| Compound | Space group | Case | experiment | Functional | Average volume per atom [Å³ per atom] |
|---|---|---|---|---|---|
| ordered Ga0.5Al0.5Se | P-6m2, hexagonal | - | - | r2SCAN+D3(BJ) | 24.7 |
| Ga5Al3N7As | P3m1, trigonal | - | - | DFT (PBEsol) | 12.2 |
| Rb2CdO2 | I4/mmm, tetragonal | - | - | DFT (r2SCAN) | 24.5 |
| LiCuAl2O4 | R-3m, rhombohedral | 1/1 superlattice | - | hybrid DFT (HSE06) | 9.8 |
| ordered Cs0.5K0.5MgSb0.25As0.75 | I4mm, tetragonal | +0.75% isotropic strain within the (001) plane | - | optB88-vdW | 30.8 |
| RbBr2 | C2/m | - | - | hybrid DFT (HSE06) | 44.2 |
| TaNi2 | Cmmm, orthorhombic | - | TaNi2 (I4/mmm): volume 13.11 Å³/atom (diffraction) | MACE-MPA-0 (machine-learned potential) | 13.1 |
| TiMoSi2C4 | P3m1, trigonal | P = 4 GPa | - | PET-OMat-S (machine-learned potential) | 11.6 |
| ordered Ga0.875Al0.125P | R3m, rhombohedral | - | - | DFT (r2SCAN) | 20.3 |
| Sc2S3 | P21/m, monoclinic | - | - | PET-MAD-S 1.6+D3(BJ) (machine-learned potential) | 21.3 |
| ordered Cd0.125Zn0.875Te | P3m1, trigonal | - | - | DFT (r2SCAN) | 29.4 |
| M-type LuTaO4 | C2/c, monoclinic | -2.4% isotropic strain within the (001) plane | unstrained LuTaO4 (P2/c): volume 11.92 Å³/atom (diffraction) | DFT (PBEsol) | 11.4 |